Simulation summary

At the r2SCAN+D3(BJ) level, BiSb₃S₆ [Cm, #8] shows a mean interatomic distance between antimony and its 3 nearest neighbouring atoms of 2.562 Å and a mean interatomic distance between bismuth and its 3 nearest neighbouring atoms of 2.599 Å.
At the r2SCANh level, Ba2ZrTiO6 [Fm-3m] shows a calculated energy band gap of 3.73 eV. Experiment gives Ba2ZrTiO6 (alloy, Pm-3m) a band gap of 3.3 eV (diffuse reflectance).
At the r2SCAN+rVV10 level, a 2D sheet of TiS₂ [P3̄m1, #164] (2 layers) shows a CBM depth below vacuum of 5.86 eV.
According to GGA-PBEsol, Mg incorporated on the Li sublattice (MgLi) (site 2 of 3) in Li₆O₂ClBr [P4/mmm, #123] (1 in 18) has a total magnetization of the cell of 1 μ_B and a largest atomic spin magnetic moment of 0.045 μ_B.
According to r2SCAN+D3(BJ), Ag has a near-Fermi-level density of states (DOS, window half-width ≈ 0.2 eV) of 0.262 states/eV per atom and a Fermi-surface average of v_F of 14.54 10⁵ m/s.
At the r2SCAN+rVV10 level, Mn incorporated on the Co sublattice (MnCo) in Al₃Co [P4/mmm, #123] (1 in 8) shows a near-Fermi-level density of states (DOS, window half-width ≈ 0.4 eV) of 0.431 states/eV per atom, a DOS spin polarization near E_F of -4.64 %, a total magnetization of the cell of 2.219 μ_B and a largest atomic spin magnetic moment of 2.826 μ_B.
At the PET-OMat-S (machine-learned potential) level, Cd₂Pt₅Pd₇Li₂ [I4̄2m, #121] shows a bulk modulus B_0 of 148 GPa.
According to GGA-PBE, the (101̄0) face of CdI2-type NiTe₂ (13.3 Å film) has a near-Fermi-level density of states (DOS, window half-width ≈ 0.2 eV) of 0.559 states/eV per atom.
According to DFT-LDA, the (101̄0) face of NiPd [R3̄m, #166] (4.6 Å film) has a mean distance to the closest neighbouring atom of 2.400 Å, a film thickness measured between the outermost atomic centers of 3.401 Å and a separation of the closest pair of atoms of 2.338 Å.
According to GGA-PBE, ZrHfYLi [P3m1, #156] has a near-Fermi-level density of states (DOS, window half-width ≈ 0.4 eV) of 1.131 states/eV per atom.
According to MACE-MPA-0+D3(BJ) (machine-learned potential), ordered Si₀.₂₅Ge₀.₇₅O₂ [P3m1, #156] has a cell volume per atom of 20.1 Å3/atom.
At the HSEsol level, Na substituting for Ca in CaMgC2N4 [C2/m] (1 in 4) (remark: doubtful) shows a total magnetization of the cell of 0.000 μ_B and a largest atomic spin magnetic moment of 0.000 μ_B.
According to DFT-LDA, a neutral Zr vacancy in ZrNbCN [R3m] (28-atom cell) has a near-Fermi-level density of states (DOS, window half-width ≈ 0.4 eV) of 0.267 states/eV per atom.
According to SCAN, AlGa₃P₃Sb [Pmm2, #25] has a calculated energy band gap of 0.90 eV.
At the HSE06@PBE level, a 2D sheet of ZrPCl [P3m1, #156] (3 layers) (remark: doubtful) shows a CBM depth below vacuum of 3.35 eV.
According to HSE06@PBE, the (11-20) surface of CdZnSe2 [R3m] (8.3 Å film) has a calculated E_g (direct) of 2.473 eV. Measurements on bulk CdZnSe2 (alloy, F-43m) find a band gap of 2.1 eV (experimental value quoted from Adachi's 2009 compilation).